Calculated properties

compound	symmetry	system	expt.	method	remark	result
Sn3Zn3TaZr2Mg3	P-1	P-1 order with 67% unlike pairs	-	r²SCAN	-	density of states within about 0.4 eV of the Fermi level 0.417 states/eV per atom
Mo3Si4C7	R3m	at 7.5 GPa	-	vdW-DF-cx	-	density of states within about 0.4 eV of the Fermi level 0.354 states/eV per atom
Pb2W2S5Se3	P3m1	at 1.5 GPa	-	rev-vdW-DF2	doubtful: this method may have relaxed the cell to another structure than the given one	density of states within about 0.4 eV of the Fermi level 0.540 states/eV per atom
Nb2ScLuSi2	P4mm	-	-	OFR2	-	density of states within about 0.4 eV of the Fermi level 0.759 states/eV per atom
V11Mo	Immm	-	-	HSE12s	doubtful: it relaxed to a cell whose proportions differ from the given one's by over 8%	density of states within about 0.4 eV of the Fermi level 0.937 states/eV per atom
Co12Mo2WNb	P-6m2	-	-	SCAN+rVV10	-	density of states within about 0.4 eV of the Fermi level 0.599 states/eV per atom; spin polarisation near the Fermi level -0.95 %; largest spin moment on one atom 0.653 μB
Ba4AgAu2Bi	R3m	R3m order with 25% unlike pairs	-	r²SCAN	-	density of states within about 0.4 eV of the Fermi level 0.571 states/eV per atom; energy relative to the R-3m order 0.831 meV/atom
U3O8	Cmmm	started as C222	-	rVV10+U	doubtful	density of states within about 0.4 eV of the Fermi level 0.364 states/eV per atom; spin polarisation near the Fermi level 58.05 %
ZnCr	Pm-3m	-	-	GGA-PBEsol	-	density of states within about 0.4 eV of the Fermi level 0.798 states/eV per atom; largest spin moment on one atom 2.943 μB
NiPt	P2/m	+2% uniaxial strain along [001]	unstrained Ni0.5Pt0.5 (alloy, Fm-3m): ordered moment 0.28 μB (for Ni, magnetic diffuse neutron scattering)	HISS	-	density of states within about 0.4 eV of the Fermi level 0.308 states/eV per atom; spin polarisation near the Fermi level -21.26 %; largest spin moment on one atom 1.339 μB
WCrO4	P-1	-	-	optPBE-vdW	-	density of states within about 0.4 eV of the Fermi level 0.161 states/eV per atom; spin polarisation near the Fermi level 46.52 %; largest spin moment on one atom 2.711 μB
Mn2Ga3	P4/m	no spin	-	DFT-LDA	-	density of states within about 0.4 eV of the Fermi level 1.164 states/eV per atom